Simulation summary

Compound & Space group & measured & Theory & Volume [Å³/atom] \\
\hline
silver cadmium iodide & I-42m, No. 121 & - & PET-MAD-S 1.6 (machine-learned potential) & 38.2 \\
Ag2AuIn & Imm2 & - & r²SCAN & 18.4 \\
tin monosulfide & P4/nmm, No. 129 & SnS (Pnma): volume 24.19 Å³/atom (diffraction) & GGA-PBEsol & 23.6 \\
PdPt3P2Te6 & C2/m & - & MACE-MPA-0 (machine-learned potential) & 24.6 \\